DFT results

formula & symmetry & case & theory & remark & result & expt. \\
\hline
Cs2NiF5 & P4/mmm & uniaxial strain ε = -1.2% along [001] & r2SCAN+rVV10 & - & maximum local spin moment 0.831 μB; elastic strain energy 0.629 meV/atom; uniaxial stress (tension positive) -0.841 GPa & - \\
manganese carbodiimide (MnCN2) & R-3m & - & PBEsol & - & maximum local spin moment 4.087 μB & - \\
ilmenite NiTiO3 & R-3 & - & rVV10+U+SOC & not the ground state & maximum local spin moment 1.765 μB; magnitude of the largest atomic orbital magnetic moment 0.144 μB & ordered moment = 2.3 μB (for Ni, neutron diffraction) \\
Ca5VO6 & C2/m & +2% uniaxial deformation along [010], cell otherwise fixed & vdW-DF-C09 & not the ground state & maximum local spin moment 2.530 μB & - \\
NiVF6 & R-3 & - & r2SCAN+rVV10 & not the ground state & maximum local spin moment 1.729 μB & - \\
HgMn3STe3 & Amm2 & lattice fixed to that of HgZn3STe3 & HSEsol & - & maximum local spin moment 4.474 μB & - \\
GdGa3O6 & R3 & -2.4% uniaxial strain along [0001] & MGGAC & - & maximum local spin moment 6.795 μB & - \\
Cs2MoOF5 & I4mm & - & mBJ & - & maximum local spin moment 0.943 μB & - \\
CrMo & Fd-3m & on the lattice of VMo & PBEsol & - & maximum local spin moment 0.000 μB & - \\
Cd2MnI5Cl & Cm & uniaxial strain ε = +1.5% along [100] & LDA+U & - & maximum local spin moment 4.551 μB & - \\
InMnGaF6 & P312 & (0001) plane strained biaxially by +3%, remaining dimensions unchanged & PBEsol0 & - & maximum local spin moment 4.483 μB; elastic strain energy 11.19 meV/atom; direction-averaged in-plane stress σ_ip (positive for tension) 3.481 GPa & - \\
Cu2TiSnO6 & Pmm2 & - & rSCAN & not the ground state & maximum local spin moment 0.655 μB & - \\
Ni2Ge3O8 & C2/m & - & PBEsol+U & - & maximum local spin moment 1.814 μB & - \\
CrAlS3 & Cmc21 & - & optB88-vdW+U & - & maximum local spin moment 3.074 μB & - \\
CuSnF6 & P-1 & uniaxial strain ε = -3% along [010] & HSE06 & - & maximum local spin moment 0.867 μB; elastic strain energy 0.962 meV/atom; uniaxial stress (tension positive) -0.672 GPa & - \\
M'-type gadolinium tantalate & - & - & TASK & - & maximum local spin moment 6.748 μB & - \\
RbFeSe2 & C2/c & - & PBEsol+SOC & - & maximum local spin moment 3.055 μB; magnitude of the largest atomic orbital magnetic moment 0.077 μB & ordered moment = 2.66 μB (for Fe, moment perpendicular to chain) \\
Ba4FeCuO6 & C2/m & - & r2SCAN & - & maximum local spin moment 2.574 μB & - \\
Ba2IrZnO6 & Fm-3m & +2% biaxial strain parallel to (001) & r2SCAN & not the ground state & maximum local spin moment 1.313 μB; elastic strain energy 5.313 meV/atom; direction-averaged in-plane stress σ_ip (positive for tension) 3.063 GPa & - \\
Ca2CoO3 & Immm & - & r2SCAN & - & maximum local spin moment 0.924 μB & - \\
NbCoSi & F-43m & on the lattice of VCoSi & r2SCAN & - & maximum local spin moment 0.000 μB & - \\
Fr2MnI5Cl & I4mm & - & HSE06 & - & maximum local spin moment 3.920 μB; mixing energy relative to Fr2MnCl6 and Fr2MnI6 in the Fm-3m structure 5.522 meV/atom & - \\
CaMnF6 & R-3 & uniaxial strain ε = -3% along [0001] & TM & - & maximum local spin moment 2.668 μB & - \\
Cs2CoClF5 & I4mm & - & PBEsol & - & maximum local spin moment 0.772 μB & - \\
TiWS2Te2 & P-6m2 & - & r2SCAN+rVV10+SOC & - & maximum local spin moment 0.142 μB; magnitude of the largest atomic orbital magnetic moment 0.015 μB & - \\
monoclinic wolframite-type copper tungstate & P2/c & +1% biaxial strain parallel to (010) & HSE06 & not the ground state & maximum local spin moment 0.789 μB; elastic strain energy 1.375 meV/atom & unstrained CuWO4 (triclinic cuproscheelite, P-1): ordered moment = 0.67 μB (for Cu) \\
Sr2MnO2Cl2 & I4/mmm & uniaxial strain ε = -0.8% along [001] & HSE06 & - & maximum local spin moment 4.301 μB; elastic strain energy 0.254 meV/atom; uniaxial stress (tension positive) -0.524 GPa & - \\
SrCu3O4 & Cmmm & -1% uniaxial strain along [010] & r2SCAN & - & maximum local spin moment 0.572 μB; elastic strain energy 1.193 meV/atom; uniaxial stress (tension positive) -2.876 GPa & - \\
Hf3VP4 & P3m1 & - & WC & doubtful & maximum local spin moment 0.446 μB & - \\
FeHCl6 & C2/m & at 2 GPa & SCAN & - & maximum local spin moment 2.464 μB & - \\
MgNiO2 & Pmmm & uniaxial strain ε = -4.5% along [001] & PBEsol+U & - & maximum local spin moment 1.704 μB & - \\
TaIrCoAl & R3m & - & LDA & - & maximum local spin moment 1.130 μB & - \\